| Crystal | Symmetry | System | Method | Remark | Result | measured |
|---|---|---|---|---|---|---|
| corundum-type In2O3 | R-3c | (11-20) surface, 8.3 Å film | HSE06 | - | IP 7.53 eV | In2O3 (Ia-3): ionisation energy = 8.15 eV |
| La₂PdCuGe₂ | P6̄m2, hexagonal | neutral vacancy on the Ge sublattice (VGe) (next to 3 Pd), 24-atom supercell, referenced to the pure elements | rev-vdW-DF2 | doubtful: it includes the strain energy of another functional's geometry | formation energy E_f 1.99 eV | - |
| Ba₂Sr₃Al₅Sn | P6̄m2, hexagonal | Zn-for-Al substitution (ZnAl) (3-fold site), sublattice concentration 1/20 | PBEsol | doubtful | electronic DOS in a window of about ±0.4 eV centered on the Fermi energy 0.432 states/eV per atom | - |
| HfVSe₄ | P2₁/m, monoclinic | - | rVV10 | - | calculated VBM–CBM gap 0.00 eV | - |
| Hg₂ZnS₃ | Cmc2₁, orthorhombic | - | HSE06 | - | mean atomic volume 23.7 Å3/atom | - |
| LiNbO3-type ZnGeO3 | R3c | Nb substituting for Ge, 1 in 8 | HSE06 | doubtful: it includes the strain energy of another functional's geometry | energy of substitution -2.23 eV | - |
| Zr₃S₄Te₂ | P3m1, trigonal | neutral vacancy on the Zr sublattice (VZr) (site 3 of 3), 36-atom supercell, referenced to the pure elements | rVV10 | doubtful: the cell, or its vacuum, may be too small for this result | formation energy E_f 4.47 eV | - |
| W3FeS4 | P-1 | - | MACE-MPA-0 (machine-learned potential) | - | ΘD (elastic) 291.3 K | - |
| PbCd3Se4 | Cm | - | PET-MAD-S 1.6 (machine-learned potential) | - | bulk modulus K 31 GPa | - |
| tantalum(III) nitride (TaN) | I4₁md, tetragonal | (110)-oriented surface, film 5.1 angstroms in thickness | HSE06 | - | calculated VBM–CBM gap 0.78 eV | bulk TaN (ε, hexagonal, P-62m): band gap = 0 eV (a metal, no gap) |
| iron cyanamide (FeCN₂) | P6₃/mmc, hexagonal | (112̄0)-oriented surface, film 6.1 angstroms in thickness | HISS | not the ground state | maximum site-projected spin moment 3.429 μ_B | - |
| Ba2CdSb2 | Cmc21 | - | HSE06 | - | E_f -1.04 eV/atom | - |
| sodium metagermanate (Na₂GeO₃) | Cm, monoclinic | - | GW (G0W0@PBEsol) | - | calculated maximum gap around the Fermi energy 5.552 eV; calculated HOMO-LUMO gap 5.552 eV | - |
| Sn₄Ge₄SeSTe₆ | Cm, monoclinic | - | HSE06 | - | calculated VBM–CBM gap 0.78 eV | - |
| La₁₀Ge₃As₃ | P31m, trigonal | neutral vacancy on the La sublattice (VLa) (next to 3 As, 3 Ge and 8 La), calculated in a cell of 48 atoms | r2SCAN | - | electronic DOS in a window of about ±0.4 eV centered on the Fermi energy 0.899 states/eV per atom | - |
| Ta3Mo5 | I4mm | - | PET-OMAD-S (machine-learned potential) | - | lowest zone-center optical phonon frequency (negative if imaginary) 124.7 cm-1 | - |
| BaSn2O3 | Imma | (001) surface, 10.3 Å film | r2SCAN | - | IP 4.50 eV | - |
| Sc₃FeC₄ | Immm, orthorhombic | - | r2SCAN | - | mean atomic volume 11.2 Å3/atom | volume = 11.16 Å³/atom (293 K, diffraction) |
| ScCd3InO6 | R3m | Na substituting for Cd (site 2 of 3), 1 in 12 | r2SCAN | - | unit cell dimension a 3.486 Å; cell length c 45.76 Å; mean distance between the dopant and its 4 nearest neighbours 2.230 Å; volume change per atom -0.269 % | - |
| LaScNiS₃(010) surface | P2₁/m, monoclinic | film 7.5 angstroms in thickness | r²SCAN+rVV10 | - | calculated VBM–CBM gap 0.40 eV | - |
| Mg₂Cd₃S₄Te(112̄0) surface | R3m, rhombohedral | film 6.3 angstroms in thickness | HISS | - | calculated VBM–CBM gap 3.02 eV | - |
| YSc₂Al₃N₆ | P3̄m1, trigonal | S-for-N substitution (SN) (next to 6 Al), sublattice concentration 1/24 | PBEsol | - | unit cell dimension a 3.089 Å; cell length c 15.23 Å; mean distance between the dopant and its 6 nearest neighbours 2.311 Å; volume change per atom 2.411 % | - |
| ScSbSe3 | P21/m | sheet, 2 layers | HSE06+D3 | - | IP 5.62 eV | - |
| K₂PbSnAs₂ | P3m1, trigonal | - | BLYP | - | bulk modulus K 18 GPa | - |
| magnesium dioxide (MgO₂) | Pa3̄, cubic | In-for-Mg substitution (InMg), 25% In doping | rev-vdW-DF2 | - | net spin magnetisation per cell 1 μ_B; maximum site-projected spin moment 0.412 μ_B | - |
| CaCuSn | Pnma, orthorhombic | Pb-for-Sn substitution (PbSn), sublattice concentration 1/8 | HSE06 | - | energy of substitution 0.32 eV | - |
| SrMgSn | Pnma | (001) surface, 13.1 Å film | HSE06 | - | IP 2.50 eV | - |
| IrGe₄ | P3₁21, trigonal | Ag-for-Ir substitution (AgIr), sublattice concentration 1/6 | HSE06 | - | electronic DOS in a window of about ±0.4 eV centered on the Fermi energy 0.176 states/eV per atom | - |
| CdI2-type vanadium dibromide | P3̄m1, trigonal | isolated sheet, 1 ML | LAK | not the ground state | IP 5.41 eV | - |
| InGa₃AlP₅ | Imm2, orthorhombic | As-for-P substitution (AsP) (site 3 of 5), 4% As doping | DSH | - | calculated maximum gap around the Fermi energy 2.251 eV; calculated HOMO-LUMO gap 2.251 eV | - |
| AcFePb₂O₆ | R3, rhombohedral | - | r2SCAN | - | maximum site-projected spin moment 4.034 μ_B | - |
| Al₄N₂PAs | P3m1, trigonal | neutral Li interstitial (Liᵢ), 32-atom supercell, referenced to the pure elements | PET-MAD-S 1.6 (machine-learned potential) | - | formation energy E_f 0.12 eV | - |